Simulation summary

GaAl2PAs2 [Imm2] / DFT (r2SCAN) / lattice parameter along the a axis: 3.962 Å / length of lattice vector b: 11.88 Å / unit-cell parameter c: 5.604 Å / D_calc: 3.832 g/cm^3 / mean NN distance: 2.398 Å
Ta2CrIr [P4/mmm], at 16 GPa / DFT (r2SCAN) / lattice parameter along the a axis: 3.062 Å / unit-cell parameter c: 6.192 Å / D_calc: 17.34 g/cm^3 / mean NN distance: 2.632 Å / distance from tantalum to the closest atom in its first coordination shell: 2.602 Å / largest Ta–ligand distance in the first coordination shell: 3.306 Å
Zr4GeSi [I422] / DFT (r2SCAN) / lattice parameter along the a axis: 6.648 Å / unit-cell parameter c: 5.353 Å / D_calc: 6.535 g/cm^3 / mean NN distance: 2.788 Å / distance from silicon to the closest atom in its first coordination shell: 2.677 Å / largest Si–ligand distance in the first coordination shell: 2.843 Å
Sc3InN4 [Pmmm] / DFT (r2SCAN) / lattice parameter along the a axis: 3.224 Å / length of lattice vector b: 4.557 Å / unit-cell parameter c: 6.417 Å / D_calc: 5.384 g/cm^3 / mean NN distance: 2.256 Å
SrAgSi3 [Fmm2] / DFT (r2SCAN) / lattice parameter along the a axis: 6.207 Å / length of lattice vector b: 6.211 Å / unit-cell parameter c: 10.24 Å / D_calc: 4.709 g/cm^3 / mean NN distance: 2.684 Å / mean bond length at the Ag site for 5-fold coordination: 2.567 Å
M'-type yttrium tantalate, -1% biaxial strain in the (010) plane / DFT (r2SCAN) / lattice parameter along the a axis: 5.064 Å / length of lattice vector b: 5.513 Å / unit-cell parameter c: 5.252 Å / D_calc: 7.610 g/cm^3 / mean NN distance: 1.967 Å / distance from tantalum to the closest atom in its first coordination shell: 1.864 Å [measured: YTaO4 (M' monoclinic, P2/c): density 7.55 g/cm³ (lightly doped phosphor); YTaO4 (P2/c): a = 5.109, c = 5.296 Å (powder, synchrotron X-ray diffraction, on the paper's own axes)]
ZrSiC2 [P6_3mc] / hybrid DFT (HSE06) / lattice parameter along the a axis: 3.302 Å / unit-cell parameter c: 11.21 Å / D_calc: 4.498 g/cm^3 / mean NN distance: 1.970 Å / distance from carbon to the closest atom in its first coordination shell: 1.890 Å / largest C–ligand distance in the first coordination shell: 2.110 Å
Mo2Ru4AgAl [R-3m] / DFT (r2SCAN) / lattice parameter along the a axis: 4.336 Å / unit-cell parameter c: 21.31 Å / D_calc: 10.50 g/cm^3 / mean NN distance: 2.586 Å / distance from molybdenum to the closest atom in its first coordination shell: 2.599 Å / largest Mo–ligand distance in the first coordination shell: 3.095 Å
Ga (gallium) [Cmcm] / DFT (r2SCAN) / lattice parameter along the a axis: 2.741 Å / length of lattice vector b: 7.880 Å / unit-cell parameter c: 3.365 Å / D_calc: 6.370 g/cm^3 / mean NN distance: 2.700 Å [measured: a = 2.9, b = 8.13, c = 3.17 Å (257 K, diffraction, on the paper's own axes); Ga (alpha (A11), Cmce): density 5.91 g/cm³]
C4F12P2 [P-1], at 0.5 GPa / r2SCAN+D3(BJ) / lattice parameter along the a axis: 4.968 Å / length of lattice vector b: 6.605 Å / unit-cell parameter c: 7.893 Å / D_calc: 2.434 g/cm^3 / mean NN distance: 1.401 Å / distance from phosphorus to the closest atom in its first coordination shell: 1.904 Å [measured: C4F12P2 (P-1): a = 5.297, b = 6.816, c = 8.028 Å (173 K, X-ray structure determination, on the paper's own axes)]
InSe (indium monoselenide) [Pnnm] / DFT (r2SCAN) / lattice parameter along the a axis: 4.840 Å / length of lattice vector b: 11.05 Å / unit-cell parameter c: 4.139 Å / D_calc: 5.817 g/cm^3 / mean NN distance: 2.648 Å [measured: InSe (phase not stated): density 5.55 g/cm³]
Sc2PS [C2/m] / DFT (r2SCAN) / lattice parameter along the a axis: 6.440 Å / length of lattice vector b: 3.721 Å / unit-cell parameter c: 6.477 Å / D_calc: 3.468 g/cm^3 / mean NN distance: 2.617 Å / mean bond length at the P site for 6-fold coordination: 2.600 Å
PdTe2 (palladium ditelluride) [P-3m1], -2% uniaxial strain along [11-20] / DFT (r2SCAN) / lattice parameter along the a axis: 4.069 Å / unit-cell parameter c: 5.300 Å / D_calc: 8.010 g/cm^3 / mean NN distance: 2.710 Å / distance from tellurium to the closest atom in its first coordination shell: 2.710 Å / largest Te–ligand distance in the first coordination shell: 2.716 Å [measured: unstrained PdTe2 (Cd(OH)2 (C6) type, P-3m1): density 8.3 g/cm³ (single crystal, X-ray density); unstrained PdTe2 (CdI2 type, P-3m1): a = 4.04 Å]
MgLa3Y2 [P4/mmm], -1.5% uniaxial strain along [110] / DFT-PBEsol / lattice parameter along the a axis: 3.608 Å / unit-cell parameter c: 14.64 Å / D_calc: 5.391 g/cm^3 / mean NN distance: 3.487 Å / distance from magnesium to the closest atom in its first coordination shell: 3.415 Å / largest Mg–ligand distance in the first coordination shell: 3.608 Å
NaBeP [P63/mmc] / DFT (r2SCAN) / lattice parameter along the a axis: 3.677 Å / unit-cell parameter c: 8.715 Å / D_calc: 2.050 g/cm^3 / mean NN distance: 2.429 Å
Cs2PbCl2At2 [I4/mmm], at 6 GPa / DFT (r2SCAN) / lattice parameter along the a axis: 5.363 Å / unit-cell parameter c: 17.73 Å / D_calc: 6.276 g/cm^3 / mean NN distance: 3.041 Å / distance from cesium to the closest atom in its first coordination shell: 3.451 Å / largest Cs–ligand distance in the first coordination shell: 3.921 Å
Li6AsSb [P-6m2] / hybrid DFT (HSE06) / lattice parameter along the a axis: 4.506 Å / unit-cell parameter c: 8.023 Å / D_calc: 2.805 g/cm^3 / mean NN distance: 2.587 Å
MgCd4Se2Te3 [R3m], at 6 GPa / hybrid DFT (HSE06) / lattice parameter along the a axis: 4.345 Å / unit-cell parameter c: 53.22 Å / D_calc: 5.810 g/cm^3 / mean NN distance: 2.638 Å / distance from selenium to the closest atom in its first coordination shell: 2.571 Å / largest Se–ligand distance in the first coordination shell: 2.613 Å
KGaSe2 [C2/c] / DFT (r2SCAN) / lattice parameter along the a axis: 8.440 Å / length of lattice vector b: 10.71 Å / unit-cell parameter c: 6.297 Å / D_calc: 3.654 g/cm^3 / mean NN distance: 2.651 Å / conventional-cell β: 121.6 °
rutile germanium dioxide [P4_2/mnm], -1.5% biaxial strain in the (110) plane / DFT (r2SCAN) / lattice parameter along the a axis: 4.389 Å / unit-cell parameter c: 2.827 Å / D_calc: 6.381 g/cm^3 / mean NN distance: 1.860 Å / distance from germanium to the closest atom in its first coordination shell: 1.852 Å / largest Ge–ligand distance in the first coordination shell: 1.915 Å [measured: unstrained GeO2 (tetragonal, P42/mnm): a = 4.396, c = 2.863 Å, density 6.24 g/cm³]
GaAl2P3 [Imm2], +2% uniaxial strain along [100] / DFT (r2SCAN) / lattice parameter along the a axis: 3.943 Å / length of lattice vector b: 11.59 Å / unit-cell parameter c: 5.412 Å / D_calc: 2.908 g/cm^3 / mean NN distance: 2.367 Å / distance from aluminum to the closest atom in its first coordination shell: 2.366 Å
ordered Ge2.5Si1.5C [R3m] / DFT-PBEsol / lattice parameter along the a axis: 3.625 Å / unit-cell parameter c: 45.62 Å / D_calc: 4.524 g/cm^3 / mean NN distance: 2.156 Å
ordered Sn0.5Ge0.3Si0.2 [R3m] / DFT (r2SCAN) / lattice parameter along the a axis: 4.295 Å / unit-cell parameter c: 53.17 Å / D_calc: 5.089 g/cm^3 / mean NN distance: 2.589 Å
Ca2MgPAs [Cmc2_1] / DFT (r2SCAN) / lattice parameter along the a axis: 4.219 Å / length of lattice vector b: 15.94 Å / unit-cell parameter c: 7.286 Å / D_calc: 2.851 g/cm^3 / mean NN distance: 2.708 Å / mean bond length at the Mg site for 4-fold coordination: 2.627 Å